First-principles data

With HSE06, we obtain for Li4BeO2(O2) (Cmcm) a total magnetic moment per atom of 0.00 μB/atom.

Calculations on Cs6PtBi (Fm-3m) with r²SCAN yield a total magnetic moment per atom of 0.00 μB/atom.

With r2SCAN+D4, we obtain for YAc<sub>3</sub>Te<sub>6</sub> (R-3c) a ΔH<sub>f</sub> of -1.81 eV/atom.

Calculations on tungsten diselenide (P-6m2) with evGW0 yield a calculated energy band gap of 1.85 eV. In experiments on WSe2 (P-6m2), the optical gap is 1.74 eV (film, 1 layer, 12 K, micro-photoluminescence).

Calculations on Ba<sub>2</sub>CaReO<sub>6</sub> (Fm-3m) with GGA-PBE yield a mean atomic volume of 15.0 Å^3/atom. Measurements on it find a volume of 14.66 Å³/atom (diffraction).

Calculations on NaFeIO<sub>6</sub> (C2) (double counting: following, kelvin: 600) with PBEsol+DMFT at 600 K, paramagnetic yield a DMFT band gap in the paramagnetic phase of 0.7 eV, a largest dynamically screened local magnetic moment along a single axis in the paramagnetic phase (DMFT) of 3.9 Bohr magnetons and a maximum DMFT instantaneous local moment √⟨m_z²⟩ of 3.99 Bohr magnetons.

Calculations on UHfTa<sub>2</sub>C<sub>4</sub> (P6<sub>3</sub>/mmc) with r²SCAN yield a density ρ of 13.66 g/cm³, a ΔE vs. competing phases of 235 meV/atom, a cohesive energy of 7.81 eV/atom and a DOS at the Fermi level of 0.45 per eV per atom.

With GGA-PBE, we obtain for La<sub>2</sub>(CN<sub>2</sub>)<sub>3</sub> (C2/m) a mean atomic volume of 20.0 Å^3/atom.

Calculations on RbCr<sub>2</sub>H<sub>6</sub>F (Cmc2<sub>1</sub>) with r²SCAN yield a largest atomic magnetic moment of 2.11 Bohr magnetons, a magnetization of 0.00 T and an energy of the lowest non-ferromagnetic order relative to the ferromagnetic state of -278.8 meV per magnetic atom.

Calculations on CaTiAsH (P4/nmm) with r²SCAN (remark: the magnetic order is undecided) yield a total magnetic moment per atom of 0.00 μB/atom.

With HSE06, we obtain for NaLuCl<sub>4</sub> (P2/c) a calculated E<sub>g</sub> (direct) of 6.52 eV.

With the learned potential PET-OMATPES, at its own relaxed structure and not DFT's, we obtain for La7Ni8Zn14 (Fm-3m) an equilibrium volume predicted by a machine-learned interatomic potential of 18.28 Å^3/atom, a ML-potential energy of formation for structures optimised with the same potential of -0.314 eV/atom and a MLIP energy above competing phases (MLIP-relaxed structures) of 92 meV/atom.